DFT results

HfCd2 in P63/mmc, no. 194, -2% biaxial strain in the (0001) plane / PBE / volume: 20.6 Å³/atom
La2RuAlO6 in Fm-3m / r²SCAN / D(E) averaged from about 0.2 eV below to about 0.2 eV above E_F: 0.310 states/eV per atom / near-E_F spin polarization: -98.63 % / highest spin magnetic moment among all atomic sites: 0.576 μB
NbWS4 in P-3m1, no. 164 / PBE+D3(BJ) / volume: 18.0 Å³/atom
Cs2LiScCl6 in R-3m, no. 166 / PBE / volume: 29.3 Å³/atom [experiment: volume 27.66 Å³/atom (diffraction)]
Cu2Ag5In3 in Pm, no. 6, +3% biaxial strain in the (001) plane / PBE / maximum first-shell bond length around silver: 3.368 Å / lattice strain Δd/d_0 of the (001) planes: -3.037 %
ordered Si0.5Sn0.5 in P63mc, no. 186 / LDA / bulk modulus K: 66 GPa
V3Se4 in C2/m, no. 12 / LDA / D(E) averaged from about 0.2 eV below to about 0.2 eV above E_F: 0.538 states/eV per atom / near-E_F spin polarization: 12.26 % / highest spin magnetic moment among all atomic sites: 1.712 μB
NaFeO2 in C2/m, no. 12, +0.5% biaxial strain in the (100) plane / PBE / net spin moment: 0.00 μB per atom [experiment: unstrained NaFeO2 (R-3m): saturation moment per atom 1.25 μB (in a saturating field, pulsed-field magnetization to 25 T)]
ordered In0.75Ga0.25P in R3m, no. 160 / GFN1-xTB (tight binding) / volume: 25.3 Å³/atom
NASICON-type RbSn2P3O12 / PBEsol / volume: 13.5 Å³/atom [experiment: volume 13.39 Å³/atom (293 K, diffraction)]
ordered CuIn0.5Al0.5S2 in P-3m1, no. 164 / PBE / average electron effective mass: 0.35 mₑ
NaCoBiO4 in P4322, no. 95 / PBE+U / volume: 13.5 Å³/atom
Hf7V in P-6m2, no. 187 / LDA (remark: doubtful: the average over energy may be far from the value at the Fermi level itself, and can even change the other way) / D(E) averaged from about 0.2 eV below to about 0.2 eV above E_F: 1.228 states/eV per atom
ordered In1.5Ga0.5O3 in R32, no. 155, +2.25% biaxial strain in the (10-10) plane, other dimensions held / PBEsol / average in-plane stress (tensile positive): 7.763 GPa
PbSi5Ge6 in Pmm2, no. 25 / PET-OMAD-S (machine-learned potential) / G_H: 36.74 GPa / polycrystalline Young's modulus (Hill): 93.44 GPa / isotropic Poisson ratio (VRH): 0.272 / polycrystalline longitudinal sound velocity: 4.944 km s⁻¹ / aggregate shear-wave velocity V_S: 2.768 km s⁻¹ / Debye temperature from elastic constants: 324.4 K
ordered Hf0.5Ti0.5S3, two-dimensional (2D) nanosheet, -1% biaxial strain in its plane / PBE (remark: doubtful) / conduction band minimum below the vacuum level: 5.20 eV